Computed values

| Compound | Space group | System | Functional | Remark | Work function [eV] | observed |
|---|---|---|---|---|---|---|
| murashkoite (iron monophosphide) | - | (100) slab, 10.2 Å thick | r²SCAN | not the ground state; doubtful | 5.07 | - |
| (10-10)-oriented trigonal hafnium tantalum carbide HfTa2C3 surface | #164 | 8.3 Å thick | r²SCAN | - | 4.56 | - |
| rhombohedral cadmium tin sulfide CdSnS3 | #160 | sheet, 1-layer slab | PBE+D3(BJ) | doubtful | 6.62 | - |
| hexagonal NbAl intermetallic | #187 | (11-20) slab, 10.3 Å thick | GGA-PBEsol | - | 3.88 | - |
| hexagonal CoZn intermetallic | #191 | (10-10) slab, 11.3 Å thick | revPBE | - | 4.12 | - |
| orthorhombic carbon (C) | #69 | sheet, 5-layer slab | PBE0 | - | 4.35 | C (graphene, P63/mmc): work function 4.6 eV (monolayer) |
| manganese(II) oxide (MnO) | - | (001) film, about 11 Å thick, with iron in place of the outermost manganese | PW91 | - | 3.32 | - |
| hexagonal tantalum digermanide (TaGe2) | #180 | (0001) slab, 9.0 Å thick | GGA-PBE | - | 4.52 | - |
| monoclinic HfTeS2 | #11 | sheet, 1-layer slab | r2SCAN+rVV10 | - | 4.77 | - |
| (001)-oriented monoclinic iron titanium sulfide FeTi2S4 surface | #12 | 15.2 Å thick | GGA-PBE | doubtful | 4.98 | - |
| RhCo | P-6m2 | (11-20) surface, 6.5 Å film | GGA-PBE | - | 4.09 | - |
| (0001)-oriented rhombohedral Mo2P2O surface | #166 | 12.4 Å thick | GGA-PBE | - | 4.77 | - |
| (110)-oriented tetragonal Cr2Nb2CN surface | #99 | 6.4 Å thick | GGA-PBE | doubtful | 3.90 | - |
| (001)-oriented orthorhombic Ta3Ge2Si4 surface | #21 | 20.0 Å thick | GGA-PBE | - | 4.27 | - |
| monoclinic niobium molybdenum selenide NbMoSe4 | #8 | sheet, 1-layer slab | LDA | - | 5.73 | - |
| (010)-oriented orthorhombic vanadium hafnium tantalum carbide V2HfTa2C5 surface | #44 | 6.6 Å thick | GGA-PBEsol | - | 3.81 | - |
| HfTa2Ge2Si4 | - | (001) film, about 13 Å thick (on the ordered crystal's own axes), with Ga for the outermost Si | GGA-PBEsol | - | 4.16 | - |
| LiPd2Cu | Fm-3m | (110) surface, 4.2 Å film | r²SCAN | - | 4.33 | - |
| Cr2Tl | I4/mmm | (100) surface, 4.5 Å film | vdW-DF-cx | doubtful | 4.08 | - |
| VN | P63/mmc | (10-10) surface, 7.1 Å film | GGA-PBE | - | 4.28 | VN (Fm-3m): work function 2.75 eV (thermionic emission) |
| tetragonal niobium phosphide (NbP) | #109 | (110) slab, 10.6 Å thick | r²SCAN | - | 3.81 | - |
| B19 TiPt | Pmma | (001) surface, 14.5 Å film | r²SCAN | - | 3.91 | - |
| (100)-oriented tetragonal strontium silver arsenide SrAg2As2 surface | #129 | 8.8 Å thick | LDA | - | 4.35 | - |
| rhombohedral CuAl intermetallic | #166 | (11-20) slab, 8.2 Å thick | GGA-PBEsol | - | 4.55 | - |
| rhombohedral Mg5Au intermetallic | #155 | (10-10) slab, 6.2 Å thick | GGA-PBE | - | 3.49 | - |
| Bi2OS2 | - | Sn atom occupying a Bi lattice site (Sn_{Bi}) (4-fold site) in a sheet, site fraction 1/8 | HSE03 | doubtful | 4.90 | - |
| cubic iron (Fe) | #225 | (111) slab, 11.8 Å thick | GGA-PBEsol | doubtful | 5.34 | Fe (Im-3m): work function 4.81 eV ((111) face) |
| NaY2ScS4 | C2/m | (010) surface, 5.8 Å film | vdW-DF-cx | - | 2.50 | - |
| (11-20)-oriented hexagonal close-packed zirconium surface | - | 9.6 Å thick | LDA | - | 3.40 | Zr (α, P63/mmc): work function 4.05 eV |
| Pt3Zn intermetallic | - | (111) film, about 9 Å thick, with aluminum in place of the outermost zinc | r²SCAN | - | 5.17 | - |
| (001)-oriented C49 titanium disilicide surface | - | 7.1 Å thick | GGA-PBEsol | - | 4.49 | TiSi2 (Fddd): work function 4 eV (approximate mid-value of reported values) |
| (101)-oriented tetragonal lanthanum ruthenium phosphide LaRu2P2 surface | #139 | 3.8 Å thick | PW91 | - | 4.40 | - |